Simulation summary

PBEsol run on MgPt in Pm-3m finished: formation energy = -0.8 eV/atom; vs measured: MgPt (P213): formation enthalpy = -157 kJ/mol (give or take 0.022, at 298 K, by solution calorimetry)